First-principles data

With hybrid DFT (HSE06), we obtain for BFe₆Si₂ (P6̄2m) ((0001) in-plane biaxial strain of -1.5%) a calculated band gap E_g of 0.0 eV.

Calculations on the Ni-Au-Zn compound Ni₃Au₂Zn₃ (P4̄m2) with revTPSS yield a calculated band gap E_g of 0.0 eV.

With hybrid DFT (HSE06), we obtain for CGe₄Si₄Sn (I4̄m2) a calculated band gap E_g of 0.0 eV.

With hybrid DFT (HSE06), we obtain for BaPbSeTe (R3m) a calculated band gap E_g of 2.3 eV.

Calculations on AlAsBa₆Sb (P6̄) with hybrid DFT (HSE06) yield a calculated band gap E_g of 0.0 eV.

Calculations on CoRuNi4Zn2C2 (I4/mmm) with rMS-RPBEl yield a calculated band gap E_g of 0.0 eV.

With SOGGA11, we obtain for Hf₂TiCrN₄ (hafnium titanium chromium nitride) (Cmmm) a calculated band gap E_g of 0.0 eV.

With DFT (PBEsol), we obtain for Cs₂MnF₆ (caesium hexafluoromanganate(IV)) (P3̄m1) ((0001) in-plane biaxial strain of -2%) a calculated band gap E_g of 2.5 eV.

With hybrid DFT (HSE06), we obtain for Ca₃GeO₅ (P4̄3m) (lattice parameters set to Sr₃GeO₅ values) a calculated band gap E_g of 3.6 eV.

Experimentally, Ba2BiO6Ta (R-3) has a band gap of 3.2 eV (film, 40 nm, optical absorption). Calculations on rhombohedral double perovskite Ba₂BiO₆Ta (P = 12 GPa) with HSE06@PBE yield a calculated band gap E_g of 3.4 eV.

Experimentally, unstrained Al2Se3 (defect wurtzite, P63mc) has a band gap of 3.1 eV (300 K). Calculations on Al₂Se₃ (dialuminum triselenide) (Pna2₁) (+1.6% strain along the [100] axis, no transverse cell relaxation) with hybrid DFT (HSE06) yield a calculated band gap E_g of 1.8 eV.

With DFT (r2SCAN), we obtain for the Lu-Au compound LuAu₂ (P6/mmm) a calculated band gap E_g of 0.0 eV.